Computed values

LMBJ gives C5H5F3Zr [P21/m] (at 1.5 GPa) a theoretical bandgap energy of 5.2 eV.

HSEsol gives WTiS4 [Cm] a theoretical bandgap energy of 0.0 eV.

mBEEF gives an ultrathin sheet of H2CoO2 (↑↑↓ spin order) a theoretical bandgap energy of 0.0 eV.

HISS predicts that C10H3Br2Cl2IN2 [P1] (at a pressure of 1 GPa) has a theoretical bandgap energy of 4.3 eV.

hybrid DFT (HSE06) gives AsSO [I4/mmm] a theoretical bandgap energy of 0.4 eV.

vdW-DF-cx predicts that Mn5Pb2Al intermetallic [I4/mmm] has a theoretical bandgap energy of 0.0 eV.

rSCAN gives RuMo3 intermetallic [P21/m] a theoretical bandgap energy of 0.0 eV. Experimentally, RuMo3 (A15, Pm-3n) has a band gap of 0 eV (a metal, no gap).

hybrid DFT (HSE06) predicts that Mg3Zr2TaZn3Sn3 [P-1] (ordered P-1 structure with 67% unlike-atom pairs) has a theoretical bandgap energy of 0.0 eV.

hybrid DFT (HSE06) gives TaSn2PtS8 [P2/m] (+1% biaxial strain in the (001) plane) a theoretical bandgap energy of 0.0 eV.

HSE12s gives Pb3CdS2Se2 [R3m] (-0.75% (11-20) biaxial strain) a theoretical bandgap energy of 1.0 eV.

hybrid DFT (HSE06) predicts that GeSe2 [I-42d] (-1.5% biaxial strain in (110), no Poisson relaxation) has a theoretical bandgap energy of 2.6 eV. When unstrained GeSe2 (amorphous) is measured, the optical gap is 2.25 eV.

hybrid DFT (HSE06) gives Ta2CoMo6 intermetallic [C2/m] a theoretical bandgap energy of 0.0 eV.

OFR2 predicts that the magnesium chromium chloride MgCrCl6 [R-3] has a theoretical bandgap energy of 0.0 eV.

hybrid DFT (HSE06) gives the barium nickel fluoride BaNiF6 [R-3m] (+4.5% biaxial strain in (0001), no Poisson relaxation) a theoretical bandgap energy of 4.1 eV.

DFT (r2SCAN) predicts that CsNaBi2Ti4O12 [Amm2] has a theoretical bandgap energy of 3.0 eV.

DFT (PBEsol) predicts that the tantalum tungsten oxide TaWO4 [Pmn21] has a theoretical bandgap energy of 0.0 eV.

B3LYP gives Li5NI2 [Immm] a theoretical bandgap energy of 4.1 eV.

DFT (r2SCAN) gives CrCu3 intermetallic [I4/mmm] (remark: not the ground state) a theoretical bandgap energy of 0.0 eV.

vdW-DF-C09 predicts that beta-Lu2Si2O7 has a theoretical bandgap energy of 4.6 eV. As measured, it has an optical gap of 7.15 eV (10 K, exciton peak in synchrotron VUV luminescence excitation).

DFT (PBEsol) gives Zr4Au4AlGa3 intermetallic [P-43m] (+3% uniaxial deformation along [001], cell otherwise fixed) a theoretical bandgap energy of 0.4 eV.

HSE06+D3 predicts that the hafnium zirconium tin sulfide HfZrSn2S8 [P2/m] (+2.25% [100]/[010] shear strain) has a theoretical bandgap energy of 1.1 eV.

hybrid DFT (HSE06) predicts that the manganese beryllium zinc sulfide MnBeZn2S4 [I-42m] (in the unit cell of MgBeZn2S4) has a theoretical bandgap energy of 3.4 eV.

hybrid DFT (HSE06) gives ordered Ge0.75Si0.25C [P-6m2] a theoretical bandgap energy of 2.3 eV.

DFT (LDA) predicts that MnZn intermetallic [P4/mmm] (↑↑ spin arrangement) has a theoretical bandgap energy of 0.0 eV.